Computed values

tetragonal Pt$_2$NiGa [P4/mmm] / r²SCAN / cell parameter a: 3.895 angstrom / c-axis lattice parameter: 3.625 angstrom / ρ: 15.66 g/cm³ / mean nearest-neighbour distance: 2.661 angstrom / shortest Ni nearest-neighbour distance: 2.661 angstrom / longest Ni bond length in the first coordination shell: 2.754 angstrom
NiCoO2 [R-3m], +1.2% biaxial strain in the (0001) plane / r²SCAN / cell parameter a: 2.824 angstrom / c-axis lattice parameter: 16.66 angstrom / ρ: 6.480 g/cm³ / mean nearest-neighbour distance: 1.830 angstrom / shortest O nearest-neighbour distance: 1.807 angstrom / longest O bond length in the first coordination shell: 1.896 angstrom
GeSiO4 [Cmmm], -1% biaxial strain in the (001) plane / r²SCAN / cell parameter a: 5.987 angstrom / b: 6.051 angstrom / c-axis lattice parameter: 2.792 angstrom / ρ: 5.409 g/cm³ / mean nearest-neighbour distance: 1.794 angstrom / shortest Ge nearest-neighbour distance: 1.855 angstrom
wurtzite AlN [P6$_3$mc], -1.5% biaxial strain in the (11-20) plane / r²SCAN / cell parameter a: 3.080 angstrom / c-axis lattice parameter: 4.904 angstrom / ρ: 3.338 g/cm³ / mean nearest-neighbour distance: 1.872 angstrom / shortest Al nearest-neighbour distance: 1.872 angstrom / longest Al bond length in the first coordination shell: 1.884 angstrom; vs experimental value: unstrained AlN (wurtzite, P63mc): a = 3.112 Å (300 K), density 3.26 g/cm³ (300 K)
NaLuS2 [R-3m] / r²SCAN / cell parameter a: 3.885 angstrom / c-axis lattice parameter: 19.82 angstrom / ρ: 5.038 g/cm³ / mean nearest-neighbour distance: 2.739 angstrom / shortest S nearest-neighbour distance: 2.689 angstrom / longest S bond length in the first coordination shell: 2.889 angstrom; vs experimental value: a = 3.885, c = 19.87 Å (α-NaFeO2 type, X-ray diffraction)
BaSrCuO2Se [I4/mmm], +1.5% biaxial strain in the (001) plane / r²SCAN / cell parameter a: 5.699 angstrom / c-axis lattice parameter: 14.37 angstrom / ρ: 5.685 g/cm³ / mean nearest-neighbour distance: 2.455 angstrom / shortest Ba nearest-neighbour distance: 2.720 angstrom / longest Ba bond length in the first coordination shell: 2.720 angstrom
orthorhombic NbPd$_2$ [Immm] / r²SCAN / cell parameter a: 2.832 angstrom / b: 3.926 angstrom / c-axis lattice parameter: 8.419 angstrom / ρ: 10.85 g/cm³ / mean nearest-neighbour distance: 2.796 angstrom
orthorhombic GaAl$_2$PAs$_2$ [Immm] / r²SCAN / cell parameter a: 3.631 angstrom / b: 5.195 angstrom / c-axis lattice parameter: 11.29 angstrom / ρ: 4.748 g/cm³ / mean nearest-neighbour distance: 2.559 angstrom
orthorhombic BeZn$_2$S$_3$ [Imm2] / r²SCAN / cell parameter a: 3.675 angstrom / b: 11.04 angstrom / c-axis lattice parameter: 5.240 angstrom / ρ: 3.686 g/cm³ / mean nearest-neighbour distance: 2.186 angstrom / shortest Be nearest-neighbour distance: 2.105 angstrom
KAsF4 [C2], +0.75% biaxial strain in the (001) plane / r²SCAN (remark: doubtful: two programs disagree under PBEsol) / cell parameter a: 7.893 angstrom / shortest As nearest-neighbour distance: 1.762 angstrom
zinc-blende GaSb [F-43m] / r²SCAN / cell parameter a: 6.132 angstrom / ρ: 5.515 g/cm³ / mean nearest-neighbour distance: 2.655 angstrom / minimum Ga–neighbor distance d$_{min}$: 2.655 angstrom; vs experimental value: a = 6.09 Å (single crystal, 300 K), density 5.6 g/cm³ (solid at its melting point)
rhombohedral La$_2$MnNiO$_6$ / GGA-PBEsol / cell parameter a: 5.466 angstrom / c-axis lattice parameter: 13.05 angstrom / ρ: 7.192 g/cm³ / mean nearest-neighbour distance: 2.010 angstrom
trigonal Ta$_5$NbCN$_2$ [P3m1] / r²SCAN / cell parameter a: 3.102 angstrom / c-axis lattice parameter: 14.64 angstrom / ρ: 14.12 g/cm³ / mean nearest-neighbour distance: 2.176 angstrom
PtS2Cl6 [P-1], at 6 GPa / r2SCAN+D3(BJ) / cell parameter a: 4.717 angstrom / b: 5.511 angstrom / c-axis lattice parameter: 7.544 angstrom / ρ: 4.250 g/cm³ / mean nearest-neighbour distance: 2.104 angstrom / shortest Pt nearest-neighbour distance: 2.242 angstrom; vs experimental value: PtS2Cl6 (P-1): a = 4.339, b = 6.821, c = 8.174 Å (on the paper's own axes)
tetragonal BaCa$_4$Cd [P4/mmm], +1.5% biaxial strain in the (001) plane / r²SCAN / cell parameter a: 4.048 angstrom / c-axis lattice parameter: 15.24 angstrom / ρ: 2.725 g/cm³ / mean nearest-neighbour distance: 3.665 angstrom / shortest Cd nearest-neighbour distance: 3.364 angstrom / longest Cd bond length in the first coordination shell: 3.364 angstrom
hexagonal RbScO$_2$ [P6$_3$/mmc], at 4.5 GPa / HSE / cell parameter a: 3.211 angstrom / c-axis lattice parameter: 12.59 angstrom / ρ: 4.801 g/cm³ / mean nearest-neighbour distance: 2.301 angstrom / shortest Sc nearest-neighbour distance: 2.139 angstrom / longest Sc bond length in the first coordination shell: 2.139 angstrom; vs experimental value: RbScO2 (P63/mmc) at ambient pressure: a = 3.251, c = 12.786 Å (diffraction)